{"formula": "Fe6ScGe4", "sg": "R-3m, #166", "xc": "r2SCAN", "theoretical band gap [eV]": 0.00}
{"formula": "Ir6Sc2B", "sg": "Fm-3m, #225", "xc": "PBEsol", "theoretical band gap [eV]": 0.00}
{"formula": "Lu(SeO3)F", "sg": "P-1", "xc": "HSE06", "theoretical band gap [eV]": 5.65}
{"formula": "dicesium disulfide", "sg": "Immm, #71", "xc": "HSE06", "theoretical band gap [eV]": 2.70}
{"formula": "In4Ba3O9", "sg": "R32, #155", "xc": "HSE06", "theoretical band gap [eV]": 3.15}
{"formula": "ZnMg2N2", "sg": "I4/mmm, #139", "xc": "HSE06", "theoretical band gap [eV]": 2.50}
{"formula": "tetragonal BaTiO3", "sg": "P4mm", "xc": "DD-r2SCANH with spin-orbit coupling", "theoretical band gap [eV]": 3.86, "expt.": "band gap 3.3 eV"}
{"formula": "Co2Zr6N", "sg": "C2/m, #12", "xc": "r2SCAN", "theoretical band gap [eV]": 0.00}
{"formula": "cadmium selenide", "sg": "P3_221, #154", "xc": "HSE06+D3", "theoretical band gap [eV]": 1.30, "expt.": "CdSe (phase not stated): band gap 1.7 eV (bulk macrocrystals)"}
{"formula": "BiMgK", "sg": "P4/nmm, #129", "xc": "HSE06", "theoretical band gap [eV]": 0.98, "expt.": "band gap 0.02 eV (single crystal, 5.2 K, scanning tunnelling spectroscopy)"}
{"formula": "Ga7InSb8", "sg": "F-43m, #216", "xc": "HSE06", "theoretical band gap [eV]": 0.62}
{"formula": "AlHg2CuTe4", "sg": "Pmn2_1, #31", "xc": "HSE06", "theoretical band gap [eV]": 0.95}
{"formula": "pyrite-type CdS2", "xc": "r2SCAN", "theoretical band gap [eV]": 1.59}
{"formula": "hawleyite (cadmium sulfide)", "xc": "HSE06", "theoretical band gap [eV]": 2.11, "expt.": "band gap 2.42 eV (sphalerite, 298 K)"}
{"formula": "lanthanum metaborate", "sg": "C2/c, #15", "xc": "HSE06", "theoretical band gap [eV]": 7.40}
{"formula": "InSc3S6", "sg": "I4_1/amd, #141", "xc": "HSE06", "theoretical band gap [eV]": 1.85}